PET-OMat-S (machine-learned potential) gives Pt2USi2 (I4/mmm, no. 139) a volume per atom of 17 Å³ per atom. When Pt2USi2 (P4/nmm) is measured, the volume is 17.07 Å³/atom (diffraction). HISS+SOC gives C3H9ClGe (P2_1/m, no. 11) (under an applied pressure of 4 GPa) a computed band gap of 7.5 eV. B3LYP gives chalcopyrite zinc silicon arsenide (+3.6% uniaxial strain parallel to [001]) a computed band gap of 2.1 eV. In experiments on unstrained ZnSiAs2 (chalcopyrite, I-42d), the band gap is 1.7 eV (300 K, direct). r²SCAN predicts that SnLi2Te3 (Cm, no. 8) (ordered, space group Cm) has a volume per atom of 32 Å³ per atom. PET-OMat-S (machine-learned potential) gives RuMnGdGe2 (I-4m2, no. 119) (+1% (001) biaxial strain) a volume per atom of 18 Å³ per atom. TASK gives LaSO (Cmce, no. 64) a median optical excitation energy of 8.461 eV. HSE predicts that Dy2CuGa (P4/mmm) (remark: not the ground state) has a computed band gap of 0.0 eV. PET-MAD-S 1.6 (machine-learned potential) predicts that GaMo4GeC2 (P-6m2, no. 187) has a volume per atom of 13 Å³ per atom. GW (G0W0@PBEsol) gives Ga2SeS (R3m, no. 160) (+2% (0001) biaxial strain) a computed minimum direct band gap of 1.714 eV. BEEF-vdW gives FePSe4 (C2/m, no. 12) (remark: doubtful: it includes the strain energy of another functional's geometry) a formation energy of -0.1 eV atom⁻¹. optPBE-vdW gives VNa2S2F (C2/m, no. 12) (shear strain of +2.25% between the [010] and [100] directions) a computed band gap of 0.0 eV. r2SCAN+D3(BJ) predicts that InAuGeS4 (I-4, no. 82) (lattice parameters set to AgInGeS4 values) has a computed band gap of 1.3 eV. MACE-MPA-0 (machine-learned potential) gives RhAgRu6 (P2/m) (remark: without LO-TO splitting) a highest phonon wavenumber at q = 0 (without LO–TO splitting) of 229 cm-1. HSE predicts that Ca3SrPo4 (Pm-3m, no. 221) has a length of lattice vector a of 6.630 Å, a mass density of 5.946 g/cm³, an avg. NN distance rNN of 3.315 Å, a smallest first-neighbour distance of polonium of 3.315 Å and a longest Po–neighbour distance in the first coordination sphere of 3.315 Å. WC gives Zn2Cu4SiGeS4Te4 (Amm2, no. 38) a computed band gap of 0.0 eV. PET-MAD-S 1.6+D3(BJ) (machine-learned potential) predicts that selenium monosulfide (P1, no. 1) (remark: doubtful: it relaxed to a cell whose proportions differ from the given one's by over 8%) has a volume per atom of 27 Å³ per atom. TM gives Ba2SiS4 (Ama2) an electron band mass of 0.93 m0. r²SCAN gives PdTi2Sb3 (P-4m2, no. 115) a mass density of 7.720 g/cm³, an avg. NN distance rNN of 2.824 Å, a length of lattice vector a of 3.847 Å, a cell length c of 8.249 Å and a ⟨dNN⟩ (Ti site, 9-fold coordination) of 2.898 Å. MACE-MPA-0 (machine-learned potential) gives SnPb2HgTe4 (P2/m, no. 10) a formation energy of -0.3 eV atom⁻¹. MACE-MPA-0 (machine-learned potential) predicts that Co2Fe3Pd2 (Imm2, no. 44) has a volume per atom of 13 Å³ per atom. PET-MAD-S 1.6 (machine-learned potential) predicts that GaIn5P3Sb3 (P3m1, no. 156) (+2.4% strain along [0001], no Poisson relaxation) has an energy relative to the unstrained structure of 5.260 meV atom⁻¹ and a uniaxial stress σ (positive in tension) of 2.381 GPa. r²SCAN gives AgYBa2O4 (P4/mmm, no. 123) a volume per atom of 20 Å³ per atom. r²SCAN gives Cu4W (I4/m, no. 87) a N(E) within ~0.2 eV of EF of 0.648 states/eV per atom. r²SCAN gives LaYO3 (P-6m2) (+0.8% biaxial strain in the (0001) plane) an electron band mass of 0.56 m0.